Simulation summary

At the DFT-r2SCAN level, a 2D slab of SnO [Pmn2₁] (1 layer) shows a VBM depth below vacuum of 5.7 eV. In experiments on SnO (P4/nmm), the ionisation energy is 4.65 eV (film, p-type, measured in air, photoelectron spectroscopy in air).
At the r2SCAN+D3(BJ) level, TiOCl [Pmmn] shows a unit-cell parameter a of 3.246 Å, a lattice constant b of 3.997 Å, a c lattice constant of 7.427 Å, a mass per unit volume of 3.422 g/cm^3, a mean distance to the closest neighbouring atom of 2.137 Å and an average spacing between neighboring layers of 7.427 Å. In experiments on it, a = 3.786, c = 8.045 Å (orthorhombic undistorted, diffraction, on the paper's own axes) and the density is 3.14 g/cm³ (orthorhombic).
According to DFT-PBEsol, BaWO₄ [I4₁/amd] has an E_form of -2.7 eV per atom. Experimentally, BaWO4 (I41/a) has a formation enthalpy of -1703 kJ/mol, or -2.942 eV/atom (298 K).
At the PBEsol+D3(BJ) level, a sheet of Bi2Sb2S3Te3 [Cm] (2 layers) shows a VBM depth below vacuum of 5.1 eV.
According to HSE06@PBE, a Ga₃PAs₂(0 1 0) slab [Imm2] (5.9 Å film) has a computed direct band gap of 1.470 eV.
According to DFT-PBE, an AgLiS(1 0 0) slab [Cmcm] (4.5 Å film) has a computed band gap of 2.4 eV.
According to SevenNet-l3i5 (machine-learned potential), ScIn₂AlO₆ [R3] has a Hill-averaged shear modulus GH of 76.78 GPa, a VRH-averaged elastic modulus E of 199.4 GPa, an elastic stiffness c11 of 297.8 GPa, an elastic stiffness c12 of 138.6 GPa, an elastic stiffness c13 of 101.2 GPa and an elastic stiffness c33 of 231.2 GPa.
According to PBE+D3(BJ), the (010) surface of AuCuSn2 [Imm2] (5.2 Å film) (remark: doubtful: it includes the strain energy of another functional's geometry) has a surface energy σ of 1.3 J m-2.
At the DFT-PBEsol level, the (100) surface of FeB-type HfSi [Pnma] (10.3 Å film) shows a work function of 2.8 eV.
According to rev-vdW-DF2, FeOCl [Pmmn] (remark: not the ground state) has a volume of 16 Å3/atom. As measured, it has a volume of 16.47 Å³/atom (diffraction).
At the DFT (LDA) level, a 2D slab of 2H-SnS₂ (2 layers) shows an E_vac − E_CBM of 5.4 eV. Experimentally, SnS2 (P-3m1) has an electron affinity of 4.16 eV (single crystal, 300 K, slight surface contamination, possible band bending, XPS and IPES).
According to WC, an In₃NAs₂(1 0 0) slab [Imm2] (6.0 Å film) has a surface energy σ of 0.7 J m-2.
At the DFT (LDA) level, an InAlAsSb(11-20) slab [R3m] (8.8 Å film) shows a computed direct band gap of 0.823 eV.
According to PET-MAD-S 1.6 (machine-learned potential), B2 MgAu [Pm-3m] has a Hill-averaged shear modulus GH of 29.06 GPa, a VRH-averaged elastic modulus E of 77.34 GPa, an elastic stiffness c11 of 92.19 GPa, an elastic stiffness c12 of 68.06 GPa, an elastic stiffness c44 of 51.61 GPa and a Voigt-Reuss-Hill Poisson ratio ν_VRH of 0.331.
At the DFT-r2SCAN level, a δ-Al₃Ni₂(0001) slab (9.8 Å film) (remark: doubtful: it includes the strain energy of another functional's geometry) shows a surface energy σ of 1.9 J m-2.
At the PET-OMat-S (machine-learned potential) level, a Mn₂CdSi(1 1 0) slab [P4/mmm] (3.9 Å film) shows a surface energy σ of 1.1 J m-2.
At the DFT-HSE06 level, an AlBN₂(0 1 0) slab [Pmc2₁] (15.1 Å film) shows a computed band gap of 3.3 eV.
At the DFT (LDA) level, HfZr₃TiN₅ [Imm2] shows a mean density of states in a window of roughly ±0.4 eV centred on EF of 0.354 states/eV per atom.
According to DFT-r2SCAN, a hexagonal close-packed Ru(0001) slab (10.6 Å film) has a work function of 4.9 eV. Experiment gives it a work function of 5.52 eV (single crystal, (0001) face, photoemission).
According to PET-MAD-S 1.6 (machine-learned potential), a HfZr₂TiO₈(0 1 0) slab [Cmmm] (6.8 Å film) has a surface energy σ of 0.8 J m-2.
At the PW91 level, AlScO3 [R32] (remark: doubtful) shows a hole eff. mass (directional harmonic avg.) of 1.832 mₑ.
According to PET-OMat-S (machine-learned potential), a neutral vacancy on the Sb sublattice in InAlPSb [Pmm2] (32-atom cell, from the pure elements) has a formation energy of 1.8 eV.
At the RPBE level, a 2D slab of Re₂CrMoO₁₂ shows a net magnetization of 0.1 μB per atom.
At the DFT-PBE level, a neutral vacancy on the Al sublattice (site 1 of 2) in InAlP₂ [P3m1] (32-atom cell, from the pure elements) (remark: doubtful) shows a formation energy of 4.6 eV.